DFT (r2SCAN) run on Pb2SnF6 (P21/m) finished: optical dielectric constant = 3.42
DFT (r2SCAN) run on LiPF6 (R-3) finished: optical dielectric constant = 1.70
DFT (r2SCAN) run on Tl2HgGeTe4 (I-42m) finished: optical dielectric constant = 14.15
DFT (r2SCAN) run on RbB2F7 (C2) finished: optical dielectric constant = 1.81
DFT (r2SCAN) run on PbI2 (Pnma) finished: optical dielectric constant = 6.86 [experiment: PbI2 (P-3m1): electronic permittivity 7.2 (single crystal, in the basal plane, 300 K, spectroscopic ellipsometry)]
DFT (r2SCAN) run on LiBePdBr5 (Pm) finished: optical dielectric constant = 3.79
DFT (PBEsol) run on ordered K0.5Na0.5BO2 (R32) finished: optical dielectric constant = 2.46, frequency of the lowest Γ-point optical mode = -73 cm-1, highest Γ-point phonon frequency including LO–TO splitting = 1539 cm-1
DFT (r2SCAN) run on LiY3SiSe6S (P63) finished: optical dielectric constant = 7.54
hybrid DFT (HSE06) run on Sc(CN2)F (Pmmm) finished: optical dielectric constant = 3.33, frequency of the lowest Γ-point optical mode = 167 cm-1, highest Γ-point phonon frequency including LO–TO splitting = 2314 cm-1
DFT (r2SCAN) run on BaMg2P2 (P-3m1) finished: optical dielectric constant = 7.24
DFT (r2SCAN) run on ordered Hg0.25Zn0.75S (I-42m) finished: optical dielectric constant = 6.12, frequency of the lowest Γ-point optical mode = 55 cm-1, highest Γ-point phonon frequency including LO–TO splitting = 343 cm-1
hybrid DFT (HSE06) run on CaHg2B6O12 (P-1) finished: optical dielectric constant = 2.76
DFT (r2SCAN) run on β-NaLiSO4 (P31c) finished: optical dielectric constant = 2.25, minimum optical vibrational frequency = 67 cm-1, highest Γ-point phonon frequency including LO–TO splitting = 1219 cm-1, dielectric factor 1/ε∞ − 1/ε0 in the Fröhlich coupling = 0.286
DFT (r2SCAN) run on 1T'''-MoS2 finished: optical dielectric constant = 16.55 [experiment: MoS2 (2H, P63/mmc): electronic permittivity 6.25 (single crystal, along c, 298 K, infrared reflectance)]
DFT (r2SCAN) run on SnGe2S3 (P3m1) finished: optical dielectric constant = 6.78, frequency of the lowest Γ-point optical mode = 14 cm-1, highest Γ-point phonon frequency including LO–TO splitting = 364 cm-1
DFT (r2SCAN) run on Bi2O2S (Pnnm) finished: optical dielectric constant = 9.52
DFT (r2SCAN) run on NaOH (R3m) finished: optical dielectric constant = 2.19, frequency of the lowest Γ-point optical mode = 219 cm-1, highest Γ-point phonon frequency including LO–TO splitting = 3736 cm-1
hybrid DFT (HSE06) run on CaB2O4(I) finished: optical dielectric constant = 2.61, frequency of the lowest Γ-point optical mode = 75 cm-1, highest Γ-point phonon frequency including LO–TO splitting = 1623 cm-1
DFT (r2SCAN) run on KBePO4 (Pna21) finished: optical dielectric constant = 2.42
DFT (r2SCAN) run on Bi2CdO4 (C2/m) finished: optical dielectric constant = 5.17
DFT (r2SCAN) run on LiLaS2 (R-3m) finished: optical dielectric constant = 5.40
DFT (r2SCAN) run on AgTe (P21/c) finished: optical dielectric constant = 14.78
DFT (r2SCAN) run on AgC2O2 (C2/m) finished: optical dielectric constant = 4.35
DFT (r2SCAN) run on Pb2HgS2I2 (C2/m) finished: optical dielectric constant = 7.07
DFT (r2SCAN) run on Cs2HfP2 (Ibam) finished: optical dielectric constant = 5.50
DFT (r2SCAN) run on AgCa2LaS4 (Cmmm) finished: optical dielectric constant = 5.62, minimum optical vibrational frequency = 23 cm-1, highest Γ-point phonon frequency including LO–TO splitting = 316 cm-1, Ag Einstein frequency (other atoms held fixed) = 33 cm-1
DFT (PBEsol) run on NaMgBO3 (C2/c) finished: optical dielectric constant = 2.77, frequency of the lowest Γ-point optical mode = 63 cm-1, highest Γ-point phonon frequency including LO–TO splitting = 1389 cm-1, dielectric factor 1/ε∞ − 1/ε0 in the Fröhlich coupling = 0.243
DFT (r2SCAN) run on K2Be3SiAs4 (C222) finished: optical dielectric constant = 7.02, minimum optical vibrational frequency = 88 cm-1, highest Γ-point phonon frequency including LO–TO splitting = 532 cm-1, frequency of K vibrating in phase with its periodic images = 107 cm-1
DFT (r2SCAN) run on BiCu2SbSe4 (Pmn21) finished: optical dielectric constant = 12.31, frequency of the lowest Γ-point optical mode = 25 cm-1, highest Γ-point phonon frequency including LO–TO splitting = 213 cm-1
DFT (r2SCAN) run on Na3TeF (Pm-3m) finished: optical dielectric constant = 3.70, minimum optical vibrational frequency = 113 cm-1, highest Γ-point phonon frequency including LO–TO splitting = 293 cm-1, frequency of Na vibrating in phase with its periodic images = 168 cm-1
DFT (r2SCAN) run on zinc-blende GaSb finished: optical dielectric constant = 15.17 [experiment: electronic permittivity 14.4 (table mostly at 300 K)]
hybrid DFT (HSE06) run on tetragonal BaTiO3 finished: optical dielectric constant = 4.91, frequency of the lowest Γ-point optical mode = -121 cm-1, highest Γ-point phonon frequency including LO–TO splitting = 773 cm-1 [experiment: electronic permittivity 5.76 (square of refractive index)]